HSE06 predicts that TlWF6 (R-3m) has an energy of formation of -2.54 eV/atom.

r²SCAN+rVV10 gives Na2In2GeS6 (I-42d) a volume of 26.0 Å³/atom. When Na2In2GeS6 (Cc) is measured, the volume is 25.07 Å³/atom (293 K, diffraction).

r²SCAN gives PbCaNa2O4 (C2/m) a volume of 13.4 Å³/atom.

PBE predicts that TmMg3 (C2/m) has a density of 4.06 g/cm³ and a states at Fermi level of 0.67 per eV per atom.

HSE06 predicts that TiBAsO6 (P2) has a calculated least direct gap of 5.66 eV, a density of 3.32 g/cm³ and an energy above competing phases of 42 meV/atom.

r²SCAN gives NbTaBaO6 (P-6c2) an energy of formation of -3.19 eV/atom.

PBE gives Pt3GdSi (P4mm) a shear modulus of 64.4 GPa and a Young's modulus of 169 GPa.

PBEsol+U+V (U and V by linear response) predicts that CaFeF5 (C2/c) has a largest moment of an atom by PBEsol+U+V of 3.91 μB.

r²SCAN+U predicts that α-niobyl phosphate has a net moment of 0.00 μB/atom.

r²SCAN+U gives Li6Mn5O12 (P-31m) a volume of 9.5 Å³/atom.

r²SCAN gives Fe3Cr2Ge2 (R3m) a volume of 13.3 Å³/atom.

r²SCAN predicts that Nb6KSe8 (P-3) has a net moment of 0.00 μB/atom.

r²SCAN gives Ga2Pd3Zr3Sb (P3m1) a density of 7.79 g/cm³, a cohesive energy of 4.94 eV/atom and a states at Fermi level of 0.87 per eV per atom.

r²SCAN fit to orders, Monte Carlo predicts that Cr5RbTe6Se2 (C2/m) has a Curie temperature by the fit to orders of 252 K.

r²SCAN gives IrLaC2 (Cc) an energy of formation of -0.42 eV/atom.

r²SCAN+rVV10 predicts that Ta2CaNa2O7 (I4/mmm) has a bulk modulus of 129 GPa.

r²SCAN predicts that Sr2LaFe3O9 (P-3m1) has an energy of formation of -2.46 eV/atom.

PBE predicts that TiMgCs2S4 (Fddd) has an energy of formation of -1.43 eV/atom.

r²SCAN+rVV10 gives PrPdSb2 (P4/nmm) (remark: 4f moments left out) a net moment of 0.00 μB/atom.

r²SCANh gives Al2La2SrO7 (I4mm) a calculated band gap of 4.10 eV.

diffusion Monte Carlo on cohesion (with LDA's fixed nodes) predicts that Cl2O2F4 (P1) has a cohesive energy by diffusion Monte Carlo of 1.70 eV per atom.

r²SCAN+rVV10 gives ordered Cs0.5Li0.5Cl (P4/nmm) a net moment of 0.00 μB/atom.

r²SCAN gives cubic lithium bismuthide (Fm-3m) an energy of formation of -0.62 eV/atom. In experiments on Li3Bi (Fm-3m), the formation enthalpy is -234 kJ/mol.

r²SCAN gives MnB4O7 (Cmcm) a largest atomic moment of 4.19 μB, a magnetisation of 0.00 T and a lead of parallel spins over the best other order of -3 meV per magnetic atom.